First-principles data

| formula | space group | system | theory | remark | atomic volume [A^3/atom] | measured |
|---|---|---|---|---|---|---|
| AsINi$_{2}$ | R3m, no. 160 | - | rev-vdW-DF2 | - | 20.0 | - |
| LiMgPt$_{3}$Si | R3m, no. 160 | - | HSE06 hybrid DFT | - | 15.6 | - |
| Mg$_{2}$SnY$_{3}$ | P-3m1, no. 164 | - | GGA-PBEsol | - | 25.8 | - |
| Al$_{3}$Ta$_{2}$ | C2/m, no. 12 | - | GGA-PBEsol | - | 16.3 | - |
| Na2Ba2UO2S4 | P-1 | +2.4% uniaxial strain along [001] | HSE06 hybrid DFT | - | 23.7 | unstrained Na2Ba2UO2S4 (P-1): volume = 22.92 Å³/atom (100 K, diffraction) |
| CuF$_{6}$V | R-3, no. 148 | - | GAM | - | 13.4 | - |
| FeNiPd$_{2}$ | P2/m, no. 10 | at 12 GPa | EAM (force field) | - | 12.4 | - |
| O$_{4}$SiSn | P312, no. 149 | +1.5% biaxial strain in the (0001) plane | rigid-ion Morse (force field) | - | 20.7 | - |
| Cu$_{2}$MnS$_{4}$Zr | Fmm2, no. 42 | - | HISS | - | 20.9 | - |
| AgLiSi$_{2}$ | P-6m2, no. 187 | - | GGA-PBEsol | - | 29.9 | - |
| HfGeSi2O8 | P3 | +1.6% biaxial strain in the (0001) plane | PET-OMAD-S (machine-learned potential) | - | 19.3 | - |
| Pt6Mn5Ru | C2/m | - | r2SCAN meta-GGA | not the ground state; doubtful | 15.0 | - |